DFT results

With HSE06, we obtain for orthorhombic AlB₃P₂As₂ in Cmm2, No. 35 a longitudinal speed of sound in a polycrystal of 8.303 km/s, a transverse speed of sound in a polycrystal of 5.134 km/s and an elastic Debye temperature of 687.3 K. With PBEsol, we obtain for tetragonal Cs₄Na₃LiSe₄ in I4̄2m, No. 121 a longitudinal speed of sound in a polycrystal of 2.881 km/s, a transverse speed of sound in a polycrystal of 1.586 km/s and an elastic Debye temperature of 166.6 K. With SevenNet-l3i5 (machine-learned potential), we obtain for LuCu2 in Fd-3m a longitudinal speed of sound in a polycrystal of 3.547 km/s, a transverse speed of sound in a polycrystal of 1.660 km/s and an elastic Debye temperature of 218.9 K. As measured, CaF2 (Fm-3m) has a longitudinal speed of sound of 6.674 km/s (fluorite, 295.5 K, Hill average of single-crystal constants, pulse ultrasonic), a transverse speed of sound of 3.62 km/s (fluorite, isotropic polycrystal average) and a Debye temperature of 474 K (fluorite, calorimetric). With PET-OMAD-S (machine-learned potential), we obtain for fluorite CaF₂ a longitudinal speed of sound in a polycrystal of 6.570 km/s, a transverse speed of sound in a polycrystal of 3.651 km/s and an elastic Debye temperature of 511.4 K. With PET-OMAD-S (machine-learned potential), we obtain for cubic CdZnSc₄O₈ in F4̄3m, No. 216 a longitudinal speed of sound in a polycrystal of 7.058 km/s, a transverse speed of sound in a polycrystal of 3.597 km/s and an elastic Debye temperature of 519.5 K. Calculations on cubic Cu₃SbS₄ in P4̄3m, No. 215 with PET-OMAD-S (machine-learned potential) yield a longitudinal speed of sound in a polycrystal of 4.661 km/s, a transverse speed of sound in a polycrystal of 2.095 km/s and an elastic Debye temperature of 263.8 K. With HSE06, we obtain for orthorhombic InAl₃PSb₃ in Pmm2, No. 25 a longitudinal speed of sound in a polycrystal of 4.850 km/s, a transverse speed of sound in a polycrystal of 2.732 km/s and an elastic Debye temperature of 297.6 K. Calculations on triclinic LiCuGa₂SeS₃ in P1, No. 1 with PBEsol yield a longitudinal speed of sound in a polycrystal of 4.931 km/s, a transverse speed of sound in a polycrystal of 2.606 km/s and an elastic Debye temperature of 321.7 K. Calculations on orthorhombic BeZnS₂ in Pmc2₁, No. 26 with PBEsol yield a longitudinal speed of sound in a polycrystal of 6.545 km/s, a transverse speed of sound in a polycrystal of 3.649 km/s and an elastic Debye temperature of 474.3 K. Experiment gives Pb (Fm-3m) a longitudinal speed of sound of 1.96 km/s (298 K), a transverse speed of sound of 690 m/s (polycrystal, 293 K, isotropic, unbounded solid) and a Debye temperature of 105 K (compiled low-temperature limit). With PET-OMAD-S (machine-learned potential), we obtain for Pb in Fm-3m a longitudinal speed of sound in a polycrystal of 2.083 km/s, a transverse speed of sound in a polycrystal of 0.840 km/s and an elastic Debye temperature of 91.09 K. With PET-OMat-S (machine-learned potential), we obtain for InGa2Al3As4Sb2 in Cm a longitudinal speed of sound in a polycrystal of 4.561 km/s, a transverse speed of sound in a polycrystal of 2.599 km/s and an elastic Debye temperature of 287.9 K. Calculations on orthorhombic SrPb₄Se₄S in Immm, No. 71 with PBEsol yield a longitudinal speed of sound in a polycrystal of 3.498 km/s, a transverse speed of sound in a polycrystal of 1.954 km/s and an elastic Debye temperature of 212.8 K. With PBEsol, we obtain for triclinic Zn₃CdAs₄P₄ in P1, No. 1 a longitudinal speed of sound in a polycrystal of 4.426 km/s, a transverse speed of sound in a polycrystal of 2.520 km/s and an elastic Debye temperature of 306.1 K. Calculations on orthorhombic NbTi₂Mo₃ in Amm2, No. 38 with PBEsol yield a longitudinal speed of sound in a polycrystal of 5.491 km/s, a transverse speed of sound in a polycrystal of 2.306 km/s and an elastic Debye temperature of 310.0 K. Calculations on triclinic Ba₄Si₃GeO₁₂ in P1, No. 1 with r2SCAN yield a longitudinal speed of sound in a polycrystal of 4.666 km/s, a transverse speed of sound in a polycrystal of 2.552 km/s and an elastic Debye temperature of 333.9 K. Calculations on monoclinic Mg₂SnGeN₄ in Pc, No. 7 with PBEsol yield a longitudinal speed of sound in a polycrystal of 7.000 km/s, a transverse speed of sound in a polycrystal of 3.855 km/s and an elastic Debye temperature of 546.3 K. Calculations on CaCdAg4 in F-43m with MACE-MPA-0 (machine-learned potential) yield a longitudinal speed of sound in a polycrystal of 3.372 km/s, a transverse speed of sound in a polycrystal of 1.681 km/s and an elastic Debye temperature of 202.9 K. Calculations on Ti6PdSn in Pm-3 with PET-MAD-S 1.6 (machine-learned potential) yield a longitudinal speed of sound in a polycrystal of 5.403 km/s, a transverse speed of sound in a polycrystal of 2.827 km/s and an elastic Debye temperature of 367.3 K. With PBEsol, we obtain for monoclinic InGa₅Te₄ in Cm, No. 8 a longitudinal speed of sound in a polycrystal of 3.426 km/s, a transverse speed of sound in a polycrystal of 1.966 km/s and an elastic Debye temperature of 222.7 K. With MACE-MPA-0 (machine-learned potential), we obtain for cubic Sr₂TiAlO₆ in Fm3̄m, No. 225 a longitudinal speed of sound in a polycrystal of 7.220 km/s, a transverse speed of sound in a polycrystal of 3.954 km/s and an elastic Debye temperature of 576.4 K. Calculations on monoclinic LuSc₂Sn₃O₆ in C2/m, No. 12 with PBEsol yield a longitudinal speed of sound in a polycrystal of 5.441 km/s, a transverse speed of sound in a polycrystal of 2.842 km/s and an elastic Debye temperature of 381.9 K. With r2SCAN, we obtain for triclinic Ca₄Sn₆AlZn in P1, No. 1 a longitudinal speed of sound in a polycrystal of 3.649 km/s, a transverse speed of sound in a polycrystal of 1.792 km/s and an elastic Debye temperature of 201.0 K. With HSE03, we obtain for monoclinic CuAg₂C₃N₃S₃ in Cm, No. 8 a longitudinal speed of sound in a polycrystal of 3.713 km/s, a transverse speed of sound in a polycrystal of 1.703 km/s and an elastic Debye temperature of 205.3 K. With MACE-MPA-0 (machine-learned potential), we obtain for cubic LiBa₂RuO₆ in Fm3̄m, No. 225 a longitudinal speed of sound in a polycrystal of 4.891 km/s, a transverse speed of sound in a polycrystal of 2.606 km/s and an elastic Debye temperature of 362.0 K.